Calculated properties

Formula & Space group & System & Method & Remark & Result & experiment \\
\hline
Sc$_{7}$AlN$_{8}$ & R$\bar{3}$m & - & PBE & - & average volume per atom 11 Å³ per atom & - \\
Cu3In2AlO6 & C2/m & - & SevenNet-0 (machine-learned potential) & - & bulk modulus 136 GPa & - \\
SnGe$_{2}$S$_{3}$ & P4/mmm & - & MACE-MPA-0 (machine-learned potential) & without LO-TO splitting & highest Γ-point phonon frequency 228 cm⁻¹ & - \\
B2 CoGa & - & uniaxial strain ε = -1.2% along [110] & AM05 & - & density of states N(E) averaged over approximately E$_{F}$ ± 0.2 eV 0.595 states/eV per atom; average v$_{F}$ 2.843 10⁵ m/s; E$_{strain}$ 0.732 meV atom⁻¹; uniaxial stress (+ tensile, − compressive) -1.444 GPa & - \\
ZrTiSi2 & Pm & - & PBE & - & density of states N(E) averaged over approximately E$_{F}$ ± 0.4 eV 0.367 states/eV per atom & - \\
Fe9Co7 & Pm-3m & -2.4% uniaxial strain along [110] & MEAM (force field) & - & average volume per atom 12 Å³ per atom & - \\
lanthanum scandate & C2/m & - & WC & - & hole eff. mass (directional harmonic avg.) 1.829 mₑ & - \\
InF3 & R-3c & - & HSE06 & - & calculated band gap E$_{g}$ 6.1 eV & band gap 8.2 eV \\
FeCoPtNi5 & P4/mmm & +2.4% uniaxial strain along [110], other dimensions held & PET-OMat-S (machine-learned potential) & - & E$_{strain}$ 6.397 meV atom⁻¹; uniaxial stress (+ tensile, − compressive) 7.083 GPa & - \\
Sr$_{2}$SnZrO$_{6}$ & P4/mmm & at 9 GPa & rigid-ion Morse (force field) & - & average volume per atom 13 Å³ per atom & - \\
magnesium metagermanate & R32 & - & HSE06@PBE & - & calculated band gap E$_{g}$ 4.4 eV & MgGeO3 (Pbca): optical gap 5.68 eV (polycrystal, 295 K, diffuse reflectance) \\
SnSi$_{5}$C$_{6}$ & P3m1 & +1.5% biaxial strain parallel to (0001) & GFN1-xTB (tight binding) & - & hole eff. mass (directional harmonic avg.) 1.325 mₑ; E$_{strain}$ 7.774 meV atom⁻¹; average in-plane normal stress (+ tensile, − compressive) 6.995 GPa & - \\
In$_{2}$GaAl$_{3}$Sb$_{6}$ & Cm & - & HSE06@PBE & - & calculated smallest valence-to-conduction band gap at the same k-point 0.772 eV & - \\
Ba$_{2}$Fe$_{4}$P$_{3}$Br$_{3}$ & Amm2 & - & PBEsol & - & average volume per atom 22 Å³ per atom & - \\
SrAl$_{2}$ZrO$_{6}$ & Imm2 & at 3 GPa & HSE06@PBE & - & calculated band gap E$_{g}$ 5.5 eV & - \\
MnPdNi$_{2}$ & Pmmm & - & r2SCAN & - & magnetic moment 0.0 μ_B/atom & - \\
In$_{2}$AlSbAs$_{2}$ & I$\bar{4}$m2 & - & PBE & - & softest optical mode frequency at q = 0 (negative if unstable) 40.94 cm⁻¹ & - \\
hexagonal hafnium diboride & - & uniaxial strain ε = +1.5% along [0001] & PBEsol & - & average volume per atom 10 Å³ per atom & unstrained HfB2 (P6/mmm): volume 9.90 Å³/atom (diffraction) \\
calcium chloride & R$\bar{3}$m & - & r2SCAN & - & electron effective mass m* 0.89 mₑ & - \\
YSi2VO8 & I-4m2 & - & PBEsol0 & - & calculated band gap E$_{g}$ 2.8 eV & - \\
MgCdB$_{4}$C$_{4}$ & P2/m & - & HSE06@PBE & - & calculated band gap E$_{g}$ 1.1 eV & - \\
niobium nitride & I4$_{1}$md & - & MACE-MPA-0+D3(BJ) (machine-learned potential) & - & elastic modulus C$_{44}$ 179.4 GPa; ν (Hill average) 0.305; longitudinal acoustic velocity (polycrystalline average) 8.803 km s⁻¹; S-wave velocity of the polycrystalline material 4.667 km s⁻¹; elastic Debye temperature θ$_{D}$ 702.8 K & NbN (hexagonal epsilon-NbN, P63/mmc): Poisson's ratio 0.272 (ceramic, 300 K, ultrasonic interferometry), longitudinal speed of sound 8.77 km/s (ceramic, 300 K, ultrasonic interferometry), transverse speed of sound 4.91 km/s (ceramic, 300 K, ultrasonic interferometry), Debye temperature 738 K (ceramic, 300 K, from elastic constants, ultrasonic interferometry) \\
Mg$_{2}$SSe & R3m & - & PBE+D3(BJ) & - & G$_{Hill}$ 15.95 GPa; Hill Young's modulus E$_{H}$ 43.34 GPa; elastic modulus C$_{11}$ 77.84 GPa; elastic modulus C$_{12}$ 38.83 GPa; elastic modulus C$_{13}$ 36.57 GPa & - \\
TaTe4 & P4/mcc & -2.4% biaxial strain in the (001) plane & PET-MAD-S 1.6 (machine-learned potential) & - & E$_{strain}$ 9.356 meV atom⁻¹; average in-plane normal stress (+ tensile, − compressive) -2.189 GPa & - \\